Computed values

Crystal	Space group	Case	Theory	Volume [A^3/atom]	expt.
tetragonal ScSnTe	#129	at 2 GPa	DFT-LDA	23.0	-
ZnV2O6	Amm2	at 4 GPa	GGA-PBEsol	14.1	ZnV2O6 (C2) at ambient pressure: volume = 11.07 Å³/atom (diffraction)
tetragonal ordered Mg0.2Zn0.8Te	#82	-	GGA-PBEsol	29.0	-
monoclinic gadolinium orthogallate	#12	-	SevenNet-0 (machine-learned potential)	13.0	-
HfNb2Ni6Ga3	Immm	-	BEEF-vdW	13.7	-
AlLaSn	P4/nmm	-	r2SCAN meta-GGA	26.8	-
HfTaN2	P63/mmc	-	optPBE-vdW	11.3	-
orthorhombic O4PtRu	#65	-1.2% biaxial strain in the (001) plane	AM05	10.4	-
orthorhombic C2HfSc2	#71	-	PET-MAD-S 1.6 (machine-learned potential)	15.3	-
ferroelectric lithium niobate	-	-	BLYP	11.3	volume = 10.61 Å³/atom (293 K, diffraction)
B1 lead(II) sulfide	-	-	rVV10	27.4	volume = 25.86 Å³/atom (120 K, diffraction)
TaAg2In	P4mm	-	DFT-LDA	17.2	-
trigonal Ga2N2SbTi3	#156	-	SG4	14.9	-
In2Ga3P3O3	Pmm2	-	GGA-PBEsol	20.4	-
tetragonal AuGaMg2Se4	#121	at 6 GPa	MS1	23.2	-
orthorhombic copper(I) oxide	#63	-	r2SCAN+D4	12.8	Cu2O (Pn-3m): volume = 12.97 Å³/atom (diffraction)